Simulation summary

Cd5STe4 [R3m], (11-20) surface, 6.8 Å film | r²SCAN | ionization energy 5.6 eV
Hg2Zn2STe3 [Cm], (010) surface, 10.8 Å film | PBEsol | ionization energy 5.2 eV
4H-AgI, atomically thin sheet, 2L | optPBE-vdW | ionization energy 5.8 eV
CuMoO4-III, (1 0 0)-oriented surface, thickness t = 13.9 Å | rVV10 (remark: not the ground state) | ionization energy 5.0 eV
In3Ga3STe5 [Cm, no. 8], atomically thin sheet, number of layers: 1 | rVV10 (remark: doubtful) | ionization energy 5.3 eV
RuTlF6 [R-3m, no. 166], (11-20)-oriented surface, thickness t = 11.6 Å | r²SCAN | ionization energy 8.3 eV
BiGaO3 [Pnma, no. 62], (1 0 0)-oriented surface, thickness t = 8.4 Å | PBEsol | ionization energy 5.7 eV
YAgS2 [C2, no. 5], (1 0 0)-oriented surface, thickness t = 10.0 Å | LDA | ionization energy 6.1 eV
Cd2GeSe4 [I-42m], (101) surface, 15.7 Å film | HSE06 | ionization energy 6.5 eV
σ-Ni2P2O7 [P21/c], (010) surface, 4.9 Å film | PBEsol (remark: not the ground state) | ionization energy 6.4 eV
NaAgIn2Te4 [I-42m, no. 121], (1 0 0)-oriented surface, thickness t = 9.6 Å | r²SCAN | ionization energy 4.9 eV
Hf3PtS8, atomically thin sheet | r2SCAN+D3(BJ) | ionization energy 6.5 eV
ZrS2 [R-3m, no. 166], atomically thin sheet, 2L | LDA | ionization energy 6.5 eV [measured: ZrS2 (P-3m1): ionisation energy 6.9 eV (single crystal, (001) face, photoemission threshold)]
Rb2MgClBr3 [Immm, no. 71], (1 0 0)-oriented surface, thickness t = 12.5 Å | r²SCAN | ionization energy 5.8 eV
14H polytype of PbI2, atomically thin sheet, 4L | TASK | ionization energy 6.6 eV
Sn2Ge3Se2Te3 [R3m, no. 160], (11-20)-oriented surface, thickness t = 6.3 Å | HISS | ionization energy 5.2 eV